Calculated properties

crystal, symmetry, case, method, atomic volume [Å^3/atom], measured
KScP2O7, P312, -, DFT-r2SCAN, 13.4, "KScP2O7 (P21/c): volume 14.15 Å³/atom (293 K, diffraction)"
Cs2RbMnF6, I4/mmm, -, r2SCAN+U, 19.6, -
MnMoCl6, R-3, -, r2SCAN+U+rVV10, 22.6, -
YBeB4, Pbam, -, DFT-r2SCAN, 9.4, -
CdAl2Te4, I222, -, r2SCAN+rVV10, 33.1, -
Rb3V3O8, P-3m1, -, DFT-r2SCAN, 15.7, -
KCu4Te4, R-3m, -, DFT-r2SCAN, 28.2, -
Sm2Ta2O7Cl2, C2/m, -, DFT-r2SCAN, 14.5, -
Ca2NiTeO6, P21/c, -, r2SCAN+U, 11.6, -
SrNiTeO6, R3, -, r2SCAN+U, 13.9, -
YZnPb, P63/mmc, -, DFT-r2SCAN, 24.1, -
ZrTaAs, I4/mmm, -, DFT-r2SCAN, 18.4, -
Ba2MnTeO6, Fm-3m, -, r2SCAN+U, 13.9, "volume 13.82 Å³/atom (2 K, diffraction)"
CaFeF5, C2/c, -, DFT-r2SCAN, 14.4, CaFeF5 (P21/c): volume 14.11 Å³/atom (diffraction)
Cs2FeVO5, Ima2, -, r2SCAN+U, 20.2, -
HfSe2, P6322, non-spin-polarized, DFT-PBE, 28.2, -